- GePBr in Pnma, Ge on P's site: r²SCAN+rVV10, against HSE06's band edges donor energy level below the bottom of the conduction band 1.95 eV, acceptor CTL w.r.t. VBM 1.25 eV, ionization energy of the deepest defect level, measured from the nearer band edge 1.25 eV, defect PL peak position 0.82 eV, classical capture barrier 0.30 eV
- UTaC2 in R-3m, #166: DFT (r2SCAN) V/N 13 Å3/atom
- chalcopyrite AgAlSe2: r²SCAN+rVV10 V/N 24 Å3/atom [experimental value: volume = 23.83 Å³/atom (diffraction)]
- Mn2C in Pbcn, #60, (121) slab: DFT (r2SCAN) surface energy σ 1.9 J m⁻²
- Zn12As7Te2 in P1: DFT (r2SCAN) total magnetic moment per atom 0.0 μB/atom
- Mg3ZnInSbTe4 in Cm, #8: hybrid DFT (HSE06) V/N 33 Å3/atom
- Tl3In(SO4)4F4 in P-1, #2: r²SCAN+rVV10 conduction-band effective mass 0.84 m_e
- PbBiMn2AlO8 in Cm, #8: r²SCAN+rVV10 total magnetic moment per atom 0.0 μB/atom
- Zr6Sn2C in Fm-3m, #225: DFT (PBEsol) theoretical density 7.40 g/cc, energy relative to the most stable decomposition products 75 meV atom⁻¹, DOS at the Fermi level 0.46 per eV per atom
- K2VO(P2O7) in P2_12_12_1, #19: r²SCAN+U bulk modulus 36 GPa
- NaSrTeF in P4/nmm, #129: r²SCAN+rVV10 V/N 24 Å3/atom
- Mg3GeTe in P4/nmm, #129: r²SCAN+rVV10 E_form -0.6 eV/atom
- BaGa4O7 in P312, #149: hybrid DFT (HSE06) electron Fermi-surface complexity factor calculated with the HSE06 hybrid functional 1, HSE06 electron effective mass along the lightest direction 0.32 m_e, me* (HSE06, heaviest direction) 0.34 m_e, HSE06 minimum direct CB1–CB2 splitting near the CBM 2.31 eV, assured n-type complexity factor calculated with the HSE06 hybrid functional 1, assured electron density-of-states effective mass (HSE06) 0.32 m_e
- UNiSi2 in Cmcm, #63, (131) slab: DFT (r2SCAN) surface energy σ 1.5 J m⁻²
- ZnSiN2 in P4_12_12, #92: TASK computed offset of the lowest direct gap above the band gap from the TASK meta-GGA 0.00 eV
- Na4CuCl5 in C2/m, #12: DFT (r2SCAN) G 13 GPa, elastic modulus 32 GPa